Formula	Symmetry	System	expt.	Theory	Calculated smallest direct gap [eV]
HgMg5S3Se3	P3m1	-	-	SCAN	1.578
MgTe	R3m	1.5 GPa	MgTe (F-43m) at ambient pressure: band gap = 3.6 eV	HSE06	3.465
CdZn3Te4	R3m	-	-	PBE0	2.573
Ca2Ga2Se5	P-3m1	-	-	HSE06+D3	0.887